Simulation summary

Ga2In2PAs3 (Fmm2, No. 42) by DFT-PBEsol -> volume per atom 24.6 A^3/atom
NiAs-type PtBi (P63/mmc) by DFT (LDA) -> volume per atom 22.3 A^3/atom; vs experiment: volume 22.13 Å³/atom (diffraction)
ordered Zn0.5Cd0.5O (I-42d, No. 122), at 12 GPa by DFT-HSE06 -> volume per atom 12.0 A^3/atom
InGa5P3Sb3 (P3m1) by DFT-PBEsol -> volume per atom 25.1 A^3/atom
Bi4O7 (P-1, No. 2), +3% biaxial strain in the (100) plane by DFT-PBEsol -> volume per atom 16.0 A^3/atom; vs experiment: unstrained Bi4O7 (P-1): volume 15.47 Å³/atom (diffraction)
RuMn2Ti2 (R-3m, No. 166) by DFT-r2SCAN (remark: doubtful) -> volume per atom 14.8 A^3/atom
AuYSrS3 (Cmcm, No. 63) by DFT-r2SCAN -> volume per atom 22.9 A^3/atom
AlNb2C (R3m, No. 160) by DFT-PBEsol -> volume per atom 14.3 A^3/atom
BaCsCO3F (P-6m2, No. 187) by vdW-DF2 -> volume per atom 20.9 A^3/atom
Li2ZnAsS4 (I-42m) by SG4 -> volume per atom 20.1 A^3/atom
Cs2LiScCl6 (Fm-3m), at 1 GPa by PET-MAD-S 1.6 (machine-learned potential) -> volume per atom 26.0 A^3/atom; vs experiment: Cs2LiScCl6 (R-3m) at ambient pressure: volume 27.66 Å³/atom (diffraction)
ZnBaSrN2 (I4mm, No. 107) by MS1 -> volume per atom 21.0 A^3/atom
NbWTa2P4 (P-6m2, No. 187) by vdW-DF2 -> volume per atom 16.7 A^3/atom
scheelite-type yttrium orthovanadate by DFT-HSE06 -> volume per atom 11.8 A^3/atom; vs experiment: YVO4 (I41/amd): volume 13.28 Å³/atom (diffraction)
In4Se3S (R3m), at 1 GPa by PET-MAD-S 1.6+D3(BJ) (machine-learned potential) -> volume per atom 27.6 A^3/atom
Pt2LaSi2 (I4/mmm, No. 139) by SevenNet-0 (machine-learned potential) -> volume per atom 18.6 A^3/atom
Zn2PN3 (Cmc2_1, No. 36) by PET-MAD-S 1.6+D3(BJ) (machine-learned potential) -> volume per atom 10.3 A^3/atom
GaAlTl4La6 (C2/m, No. 12) by HSE03 -> volume per atom 30.2 A^3/atom
AlYGe (Cmcm, No. 63) by r²SCAN+D3(BJ) -> volume per atom 22.2 A^3/atom; vs experiment: volume 20.31 Å³/atom (diffraction)
SrNb2Ir2 (I4/mmm) by DFT (LDA) -> volume per atom 20.4 A^3/atom
AlGa3InN5 (R3m, No. 160), -0.8% biaxial strain in the (0001) plane by DFT-HSE06 -> volume per atom 11.8 A^3/atom
TaSi2C3 (Imm2, No. 44) by BEEF-vdW -> volume per atom 11.7 A^3/atom
AlGaIn2N4 (P-42m, No. 111), -2% biaxial strain in the (001) plane by DFT-r2SCAN -> volume per atom 12.9 A^3/atom
Zn4CdS4Se (I-4m2, No. 119) by DFT-PBEsol -> volume per atom 20.8 A^3/atom
Ag2Ba2SeTeH2 (P4mm, No. 99) by DFT-HSE06 -> volume per atom 23.6 A^3/atom
Ga2AlIn5N8 (P1) by BEEF-vdW -> volume per atom 14.3 A^3/atom
Nb2O5 (C2/m), +0.8% uniaxial strain along [100] by DFT-r2SCAN -> volume per atom 17.5 A^3/atom; vs experiment: unstrained Nb2O5 (C2/m): volume 14.64 Å³/atom (diffraction)
Ga2Zn2TbSr (P-3m1, No. 164) by HISS -> volume per atom 22.7 A^3/atom
Nb2WMo3 (Cmm2) by PET-OMAD-S (machine-learned potential) -> volume per atom 16.1 A^3/atom
SrMgAuGa (R3m) by DFT-PBEsol -> volume per atom 24.9 A^3/atom
Mo2MgSi2 (P4/mbm, No. 127) by DFT-HSE06 -> volume per atom 14.3 A^3/atom
gallium nitride (GaN) (P4_2/mnm, No. 136), at 12 GPa by DFT-r2SCAN -> volume per atom 11.3 A^3/atom; vs experiment: GaN (P63mc) at ambient pressure: volume 11.52 Å³/atom (diffraction)